Simulation summary

- Y2TiSiO7 (space group Cm): MACE-MPA-0 (machine-learned potential) bulk modulus 113 GPa
- yavapaiite-type BaO8P2Sn, -3% uniaxial strain parallel to [010]: DFT-HSE06 theoretical smallest direct gap 5.712 eV [experiment: unstrained BaO8P2Sn (C2/m): optical gap 3.65 eV (UV absorption edge, UV-Vis absorption)]
- Ni2PdPtSi4 (space group Pm): DFT-PBE formation energy -0.55 eV per atom
- cubic O3SnSr: PET-OMAD-S (machine-learned potential) bulk modulus 153 GPa
- AsGaInN (space group P3m1), ε_biax = +0.5% in the (11-20) plane: MACE-MPA-0 (machine-learned potential) energy relative to the unstrained cell 0.363 meV/atom, mean in-plane stress, positive in tension 0.598 GPa
- AuCuSn8 (space group C222), ε_biax = +0.5% in the (001) plane: DFT-PBE (remark: doubtful) strain normal to the (001) plane -0.380 %
- zinc-blende CdSe: SevenNet-l3i5 (machine-learned potential) shear modulus (Hill average) 13.74 GPa, Young's modulus (Hill average) 37.39 GPa, elastic constant C11 55.41 GPa, elastic constant C12 39.18 GPa, elastic constant C44 19.56 GPa, Poisson's ratio (Hill average) 0.360 [experiment: CdSe (F-43m): Young's modulus 53 GPa (film, on GaSb (211)B substrate, nanoindentation); CdSe (P63mc): shear modulus 15 GPa (polycrystal, 298 K), Poisson's ratio 0.37]
- C2Eu6Si5 (space group Pmmn): PBE+U largest spin moment on one atom 6.760 μB
- HfSSe (space group P3m1), P3m1 configuration, 50% heteroatomic pairs: optB88-vdW energy relative to the P3m1 order with 25% unlike pairs -3.375 meV/atom
- NbReS2Se2 (space group R3m), ε_biax = +1% in the (0001) plane: PBE+D3(BJ) energy relative to the unstrained cell 2.330 meV/atom, mean in-plane stress, positive in tension 1.971 GPa
- AlCCrTi (space group P-3m1), (0001) biaxial strain, ε∥ = +2%, ε⊥ = 0: DFT-r2SCAN density of states within about 0.2 eV of the Fermi level 0.435 states/eV per atom
- InAl3O6 (space group Cm), -1.6% biaxial strain in the (001) plane: SevenNet-l3i5 (machine-learned potential) energy relative to the unstrained cell 2.297 meV/atom, mean in-plane stress, positive in tension -2.330 GPa
- CdHgCl4 (space group P-4m2): PBE+D3(BJ) volume 26.3 Å³ per atom
- Ru4Ta3Ti (space group Cmmm): DFT-PBE volume 15.6 Å³ per atom
- MoS4W (space group P-6m2): DFT (LDA) formation energy -1.06 eV per atom
- Ag2CaHfSn4 (space group P4/mmm), -0.5% uniaxial strain parallel to [110]: DFT-PBEsol lattice constant a 4.525 Å, lattice constant c 8.553 Å, density 8.621 g/cm³, mean distance to the nearest neighbour 3.079 Å, shortest distance from Ag to its first shell of neighbours 3.044 Å, longest distance from Ag to its first shell of neighbours 3.209 Å
- BBe2F2O3Rb (space group R32), ε_biax = -1.2% in the (0001) plane: PBE0@PBE theoretical band gap 8.62 eV [experiment: unstrained BBe2F2O3Rb (R32): optical gap 7.75 eV (UV absorption edge)]
- RePdAgIn (space group F-43m), on the lattice of MnPdAgIn: DFT-r2SCAN net magnetic moment 0.65 μB per atom
- Ge3Mo2Nb2Si5 (space group Amm2): MACE-MPA-0 (machine-learned potential) lowest optical phonon at the zone centre (negative if imaginary) 99.81 cm⁻¹
- Y6InGaN8 (space group C2/m), +1.6% uniaxial strain along [010], other dimensions held: DFT (LDA) hole mass (harmonic mean over directions) 0.767 m_e, energy relative to the unstrained cell 3.213 meV/atom, uniaxial stress, positive in tension 5.001 GPa
- Ni2PAsSe6 (space group Cm): rev-vdW-DF2 lattice constant a 6.231 Å, lattice constant b 10.78 Å, lattice constant c 6.468 Å, density 5.529 g/cm³, mean distance to the nearest neighbour 2.352 Å, β of the conventional cell 105.5 °
- AsMgPSi (space group R3m): DFT (LDA) density of states within about 0.2 eV of the Fermi level 0.368 states/eV per atom, mean Fermi velocity 3.406 10⁵ m/s
- BiKO6Ti2 (space group P4/mmm): HSE03 theoretical smallest direct gap 3.430 eV [experiment: K0.5Bi0.5TiO3 (alloy, P4mm): optical gap 3.01 eV (ceramic, direct, UV-visible)]
- GeSSb2Te3, sheet: DFT (LDA) (remark: doubtful) electron affinity 4.42 eV